{"compound": "HfGe2", "space_group": "Cmcm", "method": "DFT-LDA", "cell volume per atom [Å³ per atom]": 17.1, "experimental value": "volume = 18.03 Å³/atom (diffraction)"}
{"compound": "K2SeSO5", "space_group": "P1", "method": "DFT (PBEsol)", "static dielectric constant ε0": 6.6}
{"compound": "NaHHfF6", "space_group": "P1", "method": "hybrid DFT (HSE06)", "computed bandgap energy [eV]": 9.30}
{"compound": "BaIrNiAu", "space_group": "R3m", "system": "at the lattice parameters of BaIrNiCu", "method": "DFT-LDA", "computed bandgap energy [eV]": 0.00}
{"compound": "GeSi5", "space_group": "Imm2", "method": "PET-OMAD-S (machine-learned potential)", "arithmetic mean of the Voigt and Reuss shear moduli [GPa]": 48.64, "Young's modulus (Voigt–Reuss–Hill average) [GPa]": 122.3, "ν_VRH": 0.257, "empirical-model Hv [GPa]": 7.345, "aggregate compressional wave velocity VP [km/s]": 7.177, "transverse elastic wave velocity in the polycrystal [km/s]": 4.103}
{"compound": "NbGa", "space_group": "Cmcm", "method": "DFT (r2SCAN)", "ΔEf [eV per atom]": -0.42}
{"compound": "CaMg2P2", "space_group": "P-3m1", "method": "DFT (PBEsol)", "Debye temperature from elastic wave velocities [K]": 510.3}
{"compound": "Ba4Mg2CuAuSn4", "space_group": "Imm2", "method": "DFT (r2SCAN)", "minimum optical phonon frequency ω_min at the Γ point (imaginary modes negative) [cm-1]": 47.71}
{"compound": "GaAlN2", "space_group": "R3m", "method": "DFT (r2SCAN)", "a-axis lattice constant [Å]": 3.135, "unit cell dimension c [Å]": 30.73, "density ρ [g/cm^3]": 4.749, "mean nearest-neighbour (NN) spacing [Å]": 1.907, "shortest N–neighbor distance in the first coordination shell [Å]": 1.883, "d_max from N to its first coordination shell [Å]": 1.958}
{"compound": "BaMo2O4", "space_group": "Cmcm", "method": "hybrid DFT (HSE06)", "computed bandgap energy [eV]": 0.00}
{"compound": "Ca4SnN4", "space_group": "P-1", "system": "on the lattice of Ca4TiN4", "method": "hybrid DFT (HSE06)", "computed lowest direct bandgap [eV]": 2.231}
{"compound": "Y2Sc3N5", "space_group": "R3m", "method": "DFT (r2SCAN)", "remark": "doubtful", "CBM effective mass [m0]": 0.92}
{"compound": "TiAs", "space_group": "P-6m2", "system": "biaxially strained by -3% in the (0001) plane, cell otherwise fixed", "method": "hybrid DFT (HSE06)", "magnetization M [μ_B/atom]": 0.45}
{"compound": "Ag4Sn", "space_group": "I4/m", "method": "r2SCAN+rVV10", "density of electronic states g(E) within roughly 0.4 eV on either side of the Fermi level [states/eV per atom]": 0.266}
{"compound": "CsVN2", "space_group": "Fd-3m", "method": "DFT (PBEsol)", "highest zone-center phonon frequency of the computed cell [cm-1]": 1034}
{"compound": "InNbO4", "space_group": "F-43m", "method": "hybrid DFT (HSE06)", "ΔEf [eV per atom]": -2.18}
{"compound": "Ru4Al3In9", "space_group": "P1", "system": "-1.2% biaxial strain parallel to (001)", "method": "DFT (PBEsol)", "minimum optical phonon frequency ω_min at the Γ point (imaginary modes negative) [cm-1]": 43.83}
{"compound": "BaInGeH", "space_group": "P3m1", "method": "DFT (r2SCAN)", "remark": "without LO-TO splitting", "top zone-centre optical mode [cm-1]": 1029}
{"compound": "Cs2PbClBr5", "space_group": "I4mm", "method": "DFT (PBEsol)", "cell volume per atom [Å³ per atom]": 35.1}
{"compound": "BaIn2O4", "space_group": "P21/m", "method": "DFT (r2SCAN)", "computed bandgap energy [eV]": 2.80, "experimental value": "BaIn2O4 (monoclinic, P21/c): band gap = 2.8 eV (powder, diffuse reflectance)"}
{"compound": "Y3AsBi2", "space_group": "P-3m1", "method": "MACE-MPA-0 (machine-learned potential)", "minimum optical phonon frequency ω_min at the Γ point (imaginary modes negative) [cm-1]": 67.48}
{"compound": "AgGaGeSeS3", "space_group": "P1", "method": "r2SCAN+D3(BJ)-ATM", "remark": "doubtful: it includes the strain energy of another functional's geometry", "ΔEf [eV per atom]": -0.55}
{"compound": "Ca2PtO4", "space_group": "Cmmm", "method": "r2SCAN+D3(BJ)-ATM", "computed bandgap energy [eV]": 1.70}
{"compound": "KNaSe", "space_group": "P4/nmm", "method": "DFT (r2SCAN)", "minimum optical phonon frequency ω_min at the Γ point (imaginary modes negative) [cm-1]": 82.79, "mean high-frequency relative permittivity": 3.532, "directionally averaged long-wavelength refractive index": 1.879, "linear birefringence (e-ray index minus o-ray index)": -0.004}
{"compound": "Al2GaSb3", "space_group": "R3", "method": "DD-r2SCANH", "computed bandgap energy [eV]": 1.16}
{"compound": "RbWF6", "space_group": "R-3", "method": "hybrid DFT (HSE06)", "cell volume per atom [Å³ per atom]": 17.7}
{"compound": "SnGe4Se2Te3", "space_group": "Cm", "method": "DFT (r2SCAN)", "remark": "without LO-TO splitting", "top zone-centre optical mode [cm-1]": 193}
{"compound": "La6MnZnN2", "space_group": "I4/mmm", "method": "PBEsol+SOC", "remark": "doubtful: the cell and its end members may not have kept one structure", "enthalpy of mixing ΔH_mix from the P4/mmm end members La3ZnN and La3MnN [meV/atom]": 5.795}
{"compound": "W2GaC", "space_group": "R3m", "system": "+2.4% biaxial strain parallel to (0001)", "method": "PET-OMAD-S (machine-learned potential)", "remark": "without LO-TO splitting", "top zone-centre optical mode [cm-1]": 668}
{"compound": "TiTa2Mo3", "space_group": "P4/mmm", "method": "DFT (PBEsol)", "cell volume per atom [Å³ per atom]": 16.0}
{"compound": "Ta2MoNi", "space_group": "P4/mmm", "method": "RPA@r2SCAN", "ΔEf [eV per atom]": -0.13}
{"compound": "In6N3PAs2", "space_group": "P31m", "system": "at a pressure of 8 GPa", "method": "DFT (r2SCAN)", "a-axis lattice constant [Å]": 6.510, "unit cell dimension c [Å]": 6.362, "density ρ [g/cm^3]": 6.483, "mean nearest-neighbour (NN) spacing [Å]": 2.239, "shortest N–neighbor distance in the first coordination shell [Å]": 2.130, "d_max from N to its first coordination shell [Å]": 2.237}